First-principles data

V<sub>4</sub>SrCs<sub>2</sub>O<sub>12</sub> (P4/mmm, tetragonal) by PBE+U => lattice parameter along the a axis 8.065 Å, c 5.708 Å; vs measured: a = 7.916, c = 5.58 Å (diffraction)
Cs2PbSnI6 (P4/m), at 4 GPa by MACE-MPA-0 (machine-learned potential) => mean atomic volume 42 Å³/atom
Ni<sub>5</sub>PtMn<sub>2</sub> (Pmmm, orthorhombic) by PET-OMat-S (machine-learned potential) (remark: without LO-TO splitting) => maximum zone-center phonon frequency (no LO-TO splitting) 273 cm⁻¹
Mo2SeTe3, sheet, +1% uniaxial strain along a shortest lattice vector, other dimensions held by DFT-PBE => calculated direct band gap 1.106 eV
ordered Sc<sub>0.5</sub>Al<sub>0.5</sub>N (Cm, monoclinic), in the ScGaN<sub>2</sub> lattice by RPBE => CBM effective mass 0.36 m₀
zirconium silicon telluride (ZrSiTe) (P4/nmm, tetragonal), under biaxial strain of -0.5% in the (100) plane by DFT (LDA) => lowest zone-centre optic mode frequency (negative when imaginary) 90.01 cm⁻¹
MoWS<sub>2</sub>Te<sub>2</sub> (P3m1, trigonal), [1-100], [11-20] shear strain component = +2.25% by rev-vdW-DF2 (remark: doubtful: the k-points may have missed a band edge, or a crossing of bands) => calculated E<sub>gap</sub> 0.2 eV
Zn<sub>5</sub>CdSe<sub>6</sub> (P3m1, trigonal), in the CdZn<sub>5</sub>S<sub>6</sub> lattice by PBEsol0 => calculated E<sub>gap</sub> 3.3 eV; vs measured: unstrained Zn5CdSe6 (alloy, F-43m): band gap = 2.43 eV (295 K, free-exciton photoluminescence)
Mn<sub>2</sub>In<sub>2</sub>O<sub>7</sub> (Fd-3m, cubic) by DFT-r2SCAN => calculated band gap on the k-point mesh, which may exceed the true gap (0 if below 0.1 eV) 1.33 eV
GaScO<sub>3</sub> (R3c, rhombohedral), (0001) biaxial strain, ε<sub>∥</sub> = +2%, ε<sub>⊥</sub> = 0 by DFT-PBE (remark: doubtful) => strain energy E<sub>s</sub> 11.29 meV per atom
ordered Ge<sub>0.75</sub>Si<sub>0.25</sub>O<sub>2</sub> (Cmmm, orthorhombic), under biaxial strain of +1% in the (001) plane by DFT-r2SCAN => harmonic mean of the directional hole effective masses 1.319 m₀, strain energy E<sub>s</sub> 2.226 meV per atom, average of the two in-plane principal stresses (tension taken as positive) 4.250 GPa
SnMgGe<sub>2</sub>N<sub>4</sub> (Cm, monoclinic) by HSE06@PBE => calculated direct band gap 2.164 eV
SnAuCuAg (F-43m, cubic) by DFT-PBE (remark: doubtful) => DOS within ~0.2 eV of E<sub>F</sub> 0.236 states/eV per atom
VTa<sub>3</sub>Ti<sub>4</sub>C<sub>8</sub> (C2/m, monoclinic) by DFT-r2SCAN (remark: doubtful: the average over energy may be far from the value at the Fermi level itself, and can even change the other way) => DOS within ~0.4 eV of E<sub>F</sub> 0.329 states/eV per atom
antimony(III) oxide (Sb<sub>2</sub>O<sub>3</sub>) (Fdd2, orthorhombic) by PBE+D3(BJ) => calculated direct band gap 2.881 eV; vs measured: Sb2O3 (Pccn): optical gap = 3.32 eV (taking the transition as direct, at an unstated temperature, by diffuse reflectance, on a powder)
Ti2Nb3N5 (R-3m) by DFT-PBE => DOS within ~0.2 eV of E<sub>F</sub> 0.456 states/eV per atom
Co<sub>8</sub>NbTa<sub>2</sub>Ti (R3m, rhombohedral), uniaxially strained by +1.6% along [0001] by DFT-PBEsol => lattice parameter along the a axis 4.664 Å, c 23.31 Å, crystallographic density D<sub>x</sub> 11.05 g/cm^3, avg. NN distance r<sub>NN</sub> 2.452 Å, shortest center-to-vertex distance in the Co coordination polyhedron 2.307 Å, longest Co–X distance (X = first-shell neighbor) 2.375 Å
InBP<sub>2</sub> (P-4m2, tetragonal) by DFT (LDA) => mean atomic volume 17 Å³/atom
BiSbTe3 (C2/m), C2/m order with 56% unlike pairs by MACE-MPA-0+D3(BJ) (machine-learned potential) => mean atomic volume 33 Å³/atom
NbSn<sub>2</sub>VSe<sub>8</sub> (P2/m, monoclinic) by PET-OMat-S (machine-learned potential) (remark: doubtful: it includes the strain energy of another functional's geometry) => formation energy -0.5 eV per atom
double perovskite Ba2MgWO6 (Fm-3m), -4.5% uniaxial strain along [001], other dimensions held by PBE0@PBE => calculated E<sub>gap</sub> 5.2 eV
ordered Sn<sub>0.5</sub>Ge<sub>0.5</sub>O<sub>2</sub> (Cmmm, orthorhombic), under biaxial strain of -2% in the (001) plane by rigid-ion Morse (force field) => strain energy E<sub>s</sub> 13.23 meV per atom, average of the two in-plane principal stresses (tension taken as positive) -10.24 GPa
ordered Mg<sub>0.5</sub>Zn<sub>0.5</sub>O (Cmmm, orthorhombic) by DFT-r2SCAN => calculated direct band gap 2.596 eV; vs measured: Mg0.5Zn0.5O (alloy, P63mc): band gap = 4.5 eV (film)
tin diiodide (SnI<sub>2</sub>) (Pnma, orthorhombic) by rev-vdW-DF2 (remark: doubtful) => CBM effective mass 0.51 m₀